First-principles data

At the r2SCAN+rVV10 level, ThZn4 (space group I4/mmm) shows a density ρ of 8.99 g/cm3, an energy above the convex hull of competing phases of -37 meV per atom, an atomization energy per atom of 2.95 eV per atom and an electronic density of states at the Fermi level N(EF) of 0.42 per eV per atom.

According to r2SCAN+rVV10, thallium hafnium bromide (space group Fm-3m) has a calculated electronic band gap of 3.33 eV.

At the r2SCAN meta-GGA level, ReB2-type osmium diboride shows a density ρ of 12.98 g/cm3, an energy above the convex hull of competing phases of 13 meV per atom, an atomization energy per atom of 7.05 eV per atom and an electronic density of states at the Fermi level N(EF) of 0.31 per eV per atom. Measurements on OsB2 (orthorhombic, Pmmn) find a density of 12.83 g/cm³ (theoretical density).

At the r2SCAN, for the best-conducting or the mean polarisation level, CaCu2Ge2 (space group I4/mmm) shows a ħω_p of the lowest plasmon (most conductive polarisation or polarisation average) of 15.01 eV.

At the r2SCAN meta-GGA level, NiAs-type scandium monotelluride shows a minimum eigenvalue of the electron-phonon resistivity tensor ρe-ph at 300 K of 28.03 μΩ·cm.

At the r2SCAN meta-GGA level, CsKHfCl6 (space group F-43m) shows a maximum phonon frequency ω_max at the Gamma point (no NAC) of 331 1/cm, a frequency of the most intense Raman mode in the 120–400 cm⁻¹ range of 165 1/cm, a Raman scattering efficiency of the strongest peak in the 120–400 cm⁻¹ range of 171.6 10⁻⁹ per cm and steradian, a Raman efficiency summed over all non-longitudinal modes between 120 and 400 cm⁻¹ of 285.1 10⁻⁹ per cm and steradian and an area of the most intense Raman band in the 120–400 cm⁻¹ range as a percentage of the full-spectrum area of 58 %.

According to derived from harmonic phonons (r2SCAN+U, with PBEsol+U's Born charges), cobalt pyrovanadate (space group P2_1/c) has a volumetric specific heat at 298 K from r2SCAN+U harmonic phonons of 2.61 MJ/(m³·K).

At the r2SCAN+rVV10, for the best-conducting or the mean polarisation level, Hf2InB2 (space group P-6m2) shows a ħω_p of the lowest plasmon (most conductive polarisation or polarisation average) of 17.70 eV.

According to r2SCAN+rVV10, averaged at 300 K, ZnZrNI3 (space group Pmmn) has an average effective mass of holes of 0.90 m_0.

At the HSE06 hybrid DFT level, LiCdScO3 (space group Imm2) shows a magnetization M of 0.00 μB/atom.

According to r2SCAN with independent particles and HSE06's gap, where absorption reaches 1 per μm, SnSbSF3 (space group Pm) (remark: by direct transitions alone, 0.18 eV above the indirect gap) has a threshold energy hν for an absorption coefficient of 1 per micron of 3.23 eV.

According to r2SCAN+rVV10, InSb2S4Cl (space group C2/m) has a hole effective mass in the heaviest direction of 4.56 m_0, a VB1–VB2 splitting at the VBM of 0.28 eV, a minimum energy separation to the next conduction band for states near the CBM of 0.03 eV, a minimum splitting between the top two valence bands near the VBM of 0.07 eV and an avg. intralayer hole eff. mass of 0.97 m_0.

At the r2SCAN meta-GGA level, α-triphosphorus pentanitride (space group C2/c) shows a V/N of 12.3 Å³/atom. In the lab, P3N5 (Imm2) shows a volume of 9.25 Å³/atom (diffraction).

According to r2SCAN meta-GGA, Rb2Pt (space group Fm-3m) has a magnetization M of 0.00 μB/atom.

At the HSE06 hybrid DFT level, β-strontium cyanamide shows a calculated electronic band gap of 4.39 eV.

According to r2SCAN meta-GGA, Ba2LaAg5S6 (space group C2/m) has a m*_DOS,e of 0.85 m_0, a minimum directional electron effective mass of 0.45 m_0, a maximum directional electron effective mass of 3.61 m_0, an interband spacing to the next-higher band at the electron band edge of 0.85 eV, a m*_DOS,h of 1.41 m_0 and a smallest principal effective mass of holes of 0.69 m_0.

At the r2SCAN meta-GGA level, MnFeN2 (space group P4/mmm) shows a density ρ of 6.34 g/cm3, an energy above the convex hull of competing phases of 123 meV per atom, an atomization energy per atom of 4.61 eV per atom and an electronic density of states at the Fermi level N(EF) of 0.68 per eV per atom.

At the r2SCAN meta-GGA level, YInS2 (space group P-3m1) shows a me* of 0.29 m_0.

At the r2SCAN+rVV10 level, K2PdSe2 (space group Immm) shows a min. optical phonon freq. (Γ point) of 66 1/cm and a maximum zone-center phonon frequency with LO-TO splitting of 248 1/cm.

At the HSE06+D3 level, ordered TlI0.75Br0.25 (space group Pm-3m) shows a V/N of 39.5 Å³/atom.

At the r2SCAN meta-GGA level, LiCa2NF2 (space group Immm) shows a V/N of 14.4 Å³/atom.

At the r2SCAN+rVV10 level, NaGaI4 (space group Pc) shows a magnetization M of 0.00 μB/atom.

At the r2SCAN+rVV10 level, antimony sulfide (space group Pnma) shows a formation energy of -0.31 eV per atom. Measurements on Sb2S3 (amorphous, orange) find a formation enthalpy of -0.312 eV/atom (298 K).

At the r2SCAN meta-GGA level, Na2NiRuAs2 (space group Ibam) shows a density ρ of 5.38 g/cm3, an energy above the convex hull of competing phases of 9 meV per atom, an atomization energy per atom of 3.60 eV per atom and an electronic density of states at the Fermi level N(EF) of 0.59 per eV per atom.